MACE-MPA-0+D3(BJ) (machine-learned potential) run on monoclinic Sr4MgZnSbAs3 (#8) finished: average volume per atom = 28.2 Å³/atom
HSE06 hybrid DFT run on monoclinic Cd2AgInS4 (#8) finished: average volume per atom = 25.2 Å³/atom
r2SCAN meta-GGA run on stannite Cu2HgGeTe4 (I-42m) finished: average volume per atom = 28.7 Å³/atom
DFT (PBEsol) run on rhombohedral CaNbO3 (#161) finished: average volume per atom = 12.3 Å³/atom
r2SCAN meta-GGA run on trigonal In2GaAs2Sb (#164) finished: average volume per atom = 23.3 Å³/atom
r2SCAN meta-GGA run on Be2SiCN4 (I-4) finished: average volume per atom = 7.2 Å³/atom
DFT-LDA run on cubic MgZnPt6 (#225) finished: average volume per atom = 14.5 Å³/atom
DFT (PBEsol) run on monoclinic FePd3Ag (#12) (remark: doubtful: the cells may differ in a second way, such as a distortion that only some of them made, so their differences needn't come from the stated change) finished: average volume per atom = 14.4 Å³/atom
MEAM (force field) run on monoclinic MnFe2Ni2 (#12) finished: average volume per atom = 11.6 Å³/atom
PET-MAD-S 1.6 (machine-learned potential) run on orthorhombic CaMg2Rh (#62) finished: average volume per atom = 21.7 Å³/atom
HSE06 hybrid DFT run on alpha-quartz GeO2 (P3121) finished: average volume per atom = 14.1 Å³/atom; vs expt.: volume = 13.54 Å³/atom (298 K, diffraction)
DFT (PBEsol) run on monoclinic Co5Cu2 (#12) finished: average volume per atom = 10.7 Å³/atom